Simulation summary

Compound & Space group & System & Method & Remark & Result & experimental value \\
\hline
fcc Co(111) surface & - & d_slab = 8.0 Å & revPBE & - & mean density of states in a window of roughly ±0.2 eV centred on EF 0.740 states/eV per atom; degree of spin polarisation around EF -61.44 %; maximum site-projected spin moment 1.692 Bohr magnetons & - \\
ZrHfGe₂O₈ & #82 & - & r²SCAN & doubtful: it includes the strain energy of another functional's geometry & E_f -2.9 eV atom⁻¹ & - \\
RuPt & Pmn21 & (100) surface, 5.4 Å film & r²SCAN & - & surface formation energy 2.6 J m-2 & - \\
Pd₆Si₂Ge & #143 & neutral Si vacancy (site 1 of 2), 27-site supercell, all Δμ = 0 relative to the elemental phases & PBEsol & - & E_f 3.1 eV & - \\
NbCrAlC & P-6m2 & (11-20) surface, 6.0 Å film & r²SCAN & doubtful & electron work function 3.8 eV & - \\
W₃VGe₂Si₆ & #12 & - & PBE & - & mean density of states in a window of roughly ±0.4 eV centred on EF 0.252 states/eV per atom & - \\
Al₃Cu(010) surface & #166 & d_slab = 5.6 Å & r²SCAN & doubtful: it includes the strain energy of another functional's geometry & surface formation energy 1.1 J m-2 & - \\
3R-InCuO₂(10-10) surface & - & d_slab = 4.8 Å & RPBE & - & electron work function 5.4 eV & - \\
GeSc2Te4 & I-4m2 & (100) surface, 14.6 Å film & PBEsol & - & ionisation energy 4.8 eV & - \\
FeSi-type RuSi & - & - & SCAN & - & computed smallest direct gap 0.439 eV & band gap = 0.31 eV (activated resistivity) \\
Ca₄Cl₅F₃ & #215 & - & PET-MAD-S 1.6 (machine-learned potential) & - & E_f -3.1 eV atom⁻¹ & - \\
SnCdS₃ & #160 & two-dimensional (2D) nanosheet, thickness of 2 layers & PBE+D3(BJ) & - & mean density of states in a window of roughly ±0.2 eV centred on EF 0.262 states/eV per atom & - \\
Sb₂S₃ & #166 & Pb dopant on a Sb site, 25% Pb doping, -0.5% biaxial strain in the (0001) plane & PBE+D3(BJ) & - & unit-cell parameter a 3.863 Å; unit cell dimension c 26.91 Å; mean distance between the dopant and its 6 nearest neighbours 2.871 Å; ΔV_atom/V_atom -1.538 % & - \\
rock-salt NaH & - & - & PBEsol & - & εs 10 & - \\
RhNiAs & P4/nmm & neutral Rh vacancy, 24-atom cell & BLYP & - & mean density of states in a window of roughly ±0.4 eV centred on EF 0.354 states/eV per atom & - \\
CdAg₂Li(110) surface & #225 & d_slab = 6.9 Å & PBEsol & - & surface formation energy 0.9 J m-2 & - \\
Cd₂PCl(11-20) surface & #160 & d_slab = 4.3 Å & SevenNet-l3i5 (machine-learned potential) & - & surface formation energy 0.2 J m-2 & - \\
TiW & P21/m & (100) surface, 8.2 Å film & PBE & - & ⟨dNN⟩ 2.644 Å; film thickness (nucleus to nucleus) 7.254 Å; shortest interatomic distance d_min 2.588 Å & - \\
Sb₃AsTa₄O₁₆ & #3 & - & PBE & - & E_f -2.2 eV atom⁻¹ & - \\
Al₃Co & #123 & - & LDA & - & mean density of states in a window of roughly ±0.4 eV centred on EF 0.478 states/eV per atom & - \\
SnSe2 & - & sheet & PBEsol & - & unit-cell parameter a 3.804 Å; ⟨dNN⟩ 2.710 Å; out-of-plane distance between the outermost atoms 3.176 Å; average distance between Sn and its 6 nearest neighbours 2.710 Å & - \\
GeSi₃(100) surface & #31 & H-terminated 11.6 Å slab & HSE06@PBE & - & computed VBM–CBM gap 1.6 eV & - \\
beta-Ge₃N₄(0001) surface & - & d_slab = 4.6 Å & PBEsol & - & conduction band minimum below the vacuum level 5.7 eV & - \\
Ge₂BiSb₃Te₈ & #6 & neutral Sb-on-Ge antisite (site 1 of 2), 28-site supercell, all Δμ = 0 relative to the elemental phases & MACE-MPA-0 (machine-learned potential) & doubtful: it includes the strain energy of another functional's geometry & E_f 0.1 eV & - \\